Calculated properties

GaAl5P3As3 (space group Cm) by PET-MAD-S 1.6 (machine-learned potential) => volume 21.7 Å³ per atom
La2IrIn8 (space group P4/mmm) by DFT-r2SCAN => volume 25.3 Å³ per atom [expt.: volume = 24.79 Å³/atom (293 K, diffraction)]